Computed values

Compound  Space group  System  Functional  Remark  Result  experiment
CaBi2O4  #15  -  HSE06  -  calculated band gap 3.67 eV  -
rock-salt CoO  Fm-3m  -  r2SCAN  -  bulk modulus 199 GPa  bulk modulus 190.5 GPa (powder, high-pressure X-ray diffraction)
Ru2VIn  #123  -  HSE06  -  calculated band gap 0.00 eV  -
Gd8Lu7IrO24  #2  -  r2SCAN  -  density 9.42 g/cm³; energy above competing phases 59 meV/atom; cohesive energy 6.99 eV/atom  -
Ba9Ca17SnO27  P3m1  no spin  r2SCAN0  -  formation energy -2.88 eV/atom  -
Tb2Pd5Ge2  P4/mmm  -  r2SCAN  -  shear modulus 48 GPa; Young's modulus 129 GPa  -
Y2AsO  #59  -  r2SCAN+rVV10  -  formation energy -2.51 eV/atom  -
Rh2Ga5  #15  -  r2SCAN  -  volume 15.9 Å³/atom  -
Hf5Ge4  #62  point defect Si_i  r2SCAN  -  binding energy of one added Si atom -2.19 eV; volume that one added Si atom takes up 18.0 Å³; change of the cell's net moment with one Si atom added 0.00 μB  -
rhombohedral perovskite BiAlO3  -  -  HSE06+D3  -  net magnetic moment 0.00 μB/atom  -
Sc4Zn3Al  R-3m  -  r2SCAN  -  volume 18.7 Å³/atom  -
CsCl2F  #160  -  r2SCAN+rVV10  -  volume 26.5 Å³/atom  -
CaYNi2Ge2  #164  -  PBEsol  -  formation energy -0.66 eV/atom  -
Cs3CaEu4Mo8O32  #1  -  r2SCAN  the magnetic order is undecided  net magnetic moment 0.52 μB/atom  -
rhombohedral perovskite potassium niobate  -  -  HSE06  -  calculated band gap 3.68 eV  -
WSb2O6  Fmm2  -  r2SCAN+rVV10  -  volume 13.8 Å³/atom  WSb2O6 (P-1): volume 14.04 Å³/atom (295 K, diffraction)
L12 Mg3In  Pm-3m  (221) surface  r2SCAN  -  surface energy 0.67 J/m2  -
Ca2BiF2 (103) surface  #139  -  r2SCAN  -  surface energy 0.57 J/m2  -
Ti3AlB4  P-6m2  -  r2SCAN+rVV10  -  shear modulus 180 GPa; Young's modulus 412 GPa  -
Y3CoO6  #148  -  r2SCAN+rVV10  -  net magnetic moment 0.00 μB/atom  -
Ga2ZrCl6  #14  -  HSE06  -  calculated least direct gap 3.41 eV; calculated band gap with spin-orbit coupling 3.41 eV  -
MnFeCoNi  #216  -  r2SCAN  -  mean energy of a set of vacancies 1.36 eV  -
Sc5Ge2 (20-1) surface  #15  -  r2SCAN+rVV10  -  surface energy 1.45 J/m2  -
TmPdGa5  #123  -  r2SCAN  -  volume 18.0 Å³/atom  -